fluorite-type SnO2 in Fm-3m, cubic was studied in PET-MAD-S 1.6 (machine-learned potential) (remark: without LO-TO splitting), where its highest optical phonon frequency at Γ equals 546 cm⁻¹. In experiments on SnO2 (P42/mnm), the highest zone-centre phonon is 781 cm⁻¹ (Raman).
Cd4GeSiO8 in I-4, tetragonal was studied in SevenNet-0 (machine-learned potential) (remark: without LO-TO splitting), where its highest optical phonon frequency at Γ equals 841 cm⁻¹.
Within LDA, ZrPbSi3Ge5 in P1, triclinic (remark: without LO-TO splitting) is found to have a highest optical phonon frequency at Γ of 382 cm⁻¹.
TiNbRu2 in P4/mmm, tetragonal (-1.5% uniaxial strain parallel to [110]) was studied in r²SCAN (remark: without LO-TO splitting), where its highest optical phonon frequency at Γ equals 306 cm⁻¹.
Pb2TeS in P4/mmm, tetragonal was studied in PBEsol (remark: without LO-TO splitting), where its highest optical phonon frequency at Γ equals 96 cm⁻¹.
Within PBEsol, Li8SnO6 in R-3, rhombohedral (remark: without LO-TO splitting) is found to have a highest optical phonon frequency at Γ of 633 cm⁻¹.
An isolated sheet of MoSeTe (strained +1% along both in-plane axes) was studied in Stillinger-Weber (force field) (remark: without LO-TO splitting), where its highest optical phonon frequency at Γ equals 379 cm⁻¹.
WMoS2Se2 in P-6m2 (+3% biaxial strain in the (0001) plane, other dimensions held) was studied in PBE+D3(BJ) (remark: without LO-TO splitting), where its highest optical phonon frequency at Γ equals 438 cm⁻¹.
Within SevenNet-0+D3(BJ) (machine-learned potential), CsLiS2 in P3m1, trigonal (remark: without LO-TO splitting) is found to have a highest optical phonon frequency at Γ of 522 cm⁻¹.
NiTi2 in Fm-3m was studied in RPBE (remark: without LO-TO splitting), where its highest optical phonon frequency at Γ equals 246 cm⁻¹.
Within Stillinger-Weber (force field), Cd3Zn3S4Se2 in P3m1, trigonal (remark: without LO-TO splitting) is found to have a highest optical phonon frequency at Γ of 443 cm⁻¹.
Within PBEsol, zinc-blende CdS in F-43m (+2% uniaxial strain along [001], other dimensions held) (remark: without LO-TO splitting) is found to have a highest optical phonon frequency at Γ of 229 cm⁻¹. Measurements on CdS (F-43m) find a highest zone-centre phonon of 246 cm⁻¹ (film, 4.1 nm, 100 K, in situ resonant Raman).
TiSiC2 in R3m was studied in SevenNet-l3i5 (machine-learned potential) (remark: without LO-TO splitting), where its highest optical phonon frequency at Γ equals 733 cm⁻¹.
MoSiC2 in P-4m2, tetragonal was studied in PBE (remark: without LO-TO splitting), where its highest optical phonon frequency at Γ equals 696 cm⁻¹.
Within r²SCAN, CuMg in Pm-3m (remark: without LO-TO splitting) is found to have a highest optical phonon frequency at Γ of 242 cm⁻¹.
Within AM05, B1 AgBr (+1% (111) biaxial strain) (remark: without LO-TO splitting) is found to have a highest optical phonon frequency at Γ of 85 cm⁻¹. In experiments on unstrained AgBr (Fm-3m), the highest zone-centre phonon is 85 cm⁻¹ (25 K, far-infrared reflection).
Within PET-OMAD-S (machine-learned potential), Zn2STe in R3m, rhombohedral ((0001) in-plane biaxial strain of +1.6%, no out-of-plane cell relaxation) (remark: without LO-TO splitting) is found to have a highest optical phonon frequency at Γ of 286 cm⁻¹.
Within PET-OMat-S (machine-learned potential), delafossite CuInO2 ((10-10) in-plane biaxial strain of +1%, no out-of-plane cell relaxation) (remark: without LO-TO splitting) is found to have a highest optical phonon frequency at Γ of 604 cm⁻¹. Experimentally, unstrained CuInO2 (3-layer polytype, R-3m) has a highest zone-centre phonon of 678 cm⁻¹ (powder, Raman).
Sn2GeSi in P3m1, trigonal (under an applied pressure of 4.5 GPa) was studied in PBE (remark: without LO-TO splitting), where its highest optical phonon frequency at Γ equals 354 cm⁻¹.
Within PET-OMat-S (machine-learned potential), an isolated sheet of PtAsF (uniaxial strain of +1.5% in the sheet plane, transverse to the shortest primitive vector) (remark: without LO-TO splitting) is found to have a highest optical phonon frequency at Γ of 314 cm⁻¹.
BN in F-43m was studied in r²SCAN (remark: without LO-TO splitting), where its highest optical phonon frequency at Γ equals 1043 cm⁻¹. When BN (F-43m) is measured, the highest zone-centre phonon is 1054 cm⁻¹.
Within PET-MAD-S 1.6 (machine-learned potential), Cd3Pb3Se2Te4 in P3m1, trigonal (remark: without LO-TO splitting) is found to have a highest optical phonon frequency at Γ of 171 cm⁻¹.
Within SevenNet-0 (machine-learned potential), HfNbCl6 in Fm-3m, cubic (remark: without LO-TO splitting) is found to have a highest optical phonon frequency at Γ of 356 cm⁻¹.
La2MnN2Cl2 in I4/mmm, tetragonal was studied in MACE-MPA-0 (machine-learned potential) (remark: doubtful: it relaxed to a cell whose proportions differ from the given one's by over 8%; without LO-TO splitting), where its highest optical phonon frequency at Γ equals 528 cm⁻¹.
TiGeSi4N8 in F-43m, cubic was studied in PBEsol (remark: without LO-TO splitting), where its highest optical phonon frequency at Γ equals 951 cm⁻¹.
Pb3HfTi2O9 in P4/mmm, tetragonal was studied in MACE-MPA-0+D3(BJ) (machine-learned potential) (remark: without LO-TO splitting), where its highest optical phonon frequency at Γ equals 785 cm⁻¹.
Within PBE+D3(BJ), ZrSnS4 in P2/m, monoclinic (remark: without LO-TO splitting) is found to have a highest optical phonon frequency at Γ of 328 cm⁻¹.
Within PBEsol, Sr2NBr in R-3m, rhombohedral (remark: without LO-TO splitting) is found to have a highest optical phonon frequency at Γ of 373 cm⁻¹.
Within r²SCAN, AgZr2 in I4/mmm, tetragonal (remark: without LO-TO splitting) is found to have a highest optical phonon frequency at Γ of 207 cm⁻¹.
RuFe in Pm-3m, cubic was studied in PET-OMat-S (machine-learned potential) (remark: without LO-TO splitting), where its highest optical phonon frequency at Γ equals 202 cm⁻¹.
Within PET-MAD-S 1.6 (machine-learned potential), Cs3RbLi2In2Br12 in R3m, rhombohedral (remark: without LO-TO splitting) is found to have a highest optical phonon frequency at Γ of 283 cm⁻¹.
Within PET-OMat-S (machine-learned potential), Na2NiGeO4 in P-3m1, trigonal (remark: without LO-TO splitting) is found to have a highest optical phonon frequency at Γ of 534 cm⁻¹.